Simulation summary

crystal	symmetry	system	observed	theory	result
V4RhPtB4	Pmmm	-	-	r²SCAN	bulk elastic modulus 267 GPa
ReTi₂B₂	P4/mbm	-	-	r²SCAN	E_form -0.90 eV per atom
Ba3Al4	Immm	-	-	r²SCAN	crystal density 3.46 g/cc; energy relative to competing phases 78 meV/atom; E_coh 3.14 eV per atom; density of states at the Fermi energy 0.74 per eV per atom
zinc-blende ZnS	F4̄3m	-	band gap 3.67 eV (sphalerite)	DD-RSH-CAM with spin-orbit coupling	theoretical E_g 4.05 eV
HfSrTe₃	Pnma	-	-	r2SCAN+rVV10	E_form -1.35 eV per atom
AcNaO₂	I4₁/amd	-	-	r²SCAN	theoretical minimum direct band gap 2.71 eV
RhMnSi	P6̄2m	-	-	r²SCAN	net magnetization 1.33 μB/atom
GdO₂H	Pmn2₁	-	-	r2SCAN+rVV10	maximum magnetic moment on an individual atom 6.84 μ_B; saturation magnetic polarisation J_s 0.00 T; FM stabilisation energy against the most favourable competing order -2 meV per magnetic atom
LaAuAl	Pnma	-	-	r²SCAN	average volume per atom 23.1 Å^3/atom
Pt₂RbSe₃	R3̄m	-	-	GGA-PBE	average volume per atom 28.3 Å^3/atom
In₅RbS₈	C2/m	-	-	HSE06	theoretical E_g 2.40 eV
W₂Zn₂SrBa₃O₁₂	R3m	-	-	r²SCAN	theoretical E_g 3.40 eV
Cr₂AlCuSe₄	I4̄	-	-	r2SCAN+rVV10	net magnetization 1.00 μB/atom
NiMoP	P6̄2m	-	density 8.26 g/cm³ (ordered Fe2P (C22) type, measured density)	r²SCAN	crystal density 8.47 g/cc; energy relative to competing phases -43 meV/atom; E_coh 5.14 eV per atom; density of states at the Fermi energy 0.79 per eV per atom
MnB₂O₄	Ama2	-	-	r2SCAN+U	FM stabilisation energy against the most favourable competing order -7 meV per magnetic atom
TaAlSrO₅	C2/c	-	-	r²SCAN	net magnetization 0.00 μB/atom
ZrS₂	P6₃mc	-	ZrS2 (P-3m1): density 3.81 g/cm³, cohesive energy 5.98 eV per atom (heats of formation)	GGA-PBE	crystal density 3.19 g/cc; energy relative to competing phases -51 meV/atom; E_coh 5.67 eV per atom
LiSiB	F4̄3m	-	-	r²SCAN	average volume per atom 10.4 Å^3/atom
YLiS₂	R3̄m	-	-	HSE06	theoretical minimum direct band gap 4.01 eV; crystal density 3.28 g/cc; energy relative to competing phases -37 meV/atom
CdLa₂Sb₄	P4̄m2	-	-	r²SCAN	crystal density 6.77 g/cc; energy relative to competing phases 13 meV/atom; E_coh 3.66 eV per atom; density of states at the Fermi energy 0.27 per eV per atom
LaRu2P2	I4/mmm	no spin	-	r²SCAN	crystal density 7.53 g/cc; E_coh 5.81 eV per atom; density of states at the Fermi energy 0.54 per eV per atom
NaGeCl3	P212121	-	-	r2SCAN+rVV10	crystal density 2.68 g/cc; E_coh 3.26 eV per atom
Cs4CoFe3O8	P1	-	-	r2SCAN+U	theoretical E_g 1.67 eV
KTcO₅As	P1̄	-	-	r²SCAN	crystal density 4.67 g/cc; E_coh 4.68 eV per atom
PtMnF₆	R3̄	-	-	r2SCAN+U	maximum magnetic moment on an individual atom 4.20 μ_B; saturation magnetic polarisation J_s 0.00 T; FM stabilisation energy against the most favourable competing order -6 meV per magnetic atom
BaHgO2	R-3m	-	-	GGA-PBE	crystal density 6.27 g/cc; energy relative to competing phases -221 meV/atom; E_coh 3.73 eV per atom
MnZn₃S₄	P3m1	-	-	r²SCAN	average volume per atom 20.1 Å^3/atom
spiroffite (Mn₂Te₃O₈)	-	-	-	PBEsol+DMFT at 600 K	magnetic-ion contribution to the states at the poorer edge of that gap 1 %
IrMoP	P6̄2m	-	-	GGA-PBE	crystal density 12.48 g/cc; energy relative to competing phases 65 meV/atom; E_coh 6.21 eV per atom; density of states at the Fermi energy 0.29 per eV per atom
ZnEuPF	P4/nmm	-	-	r²SCAN	average volume per atom 17.5 Å^3/atom
ReO3	P6322	-	ReO3 (Pm-3m): band gap 0 eV (a metal, no gap)	GGA-PBE	theoretical E_g 0.00 eV
Ta3Ni4Be2Si2	Immm	-	-	GGA-PBE	E_form -0.45 eV per atom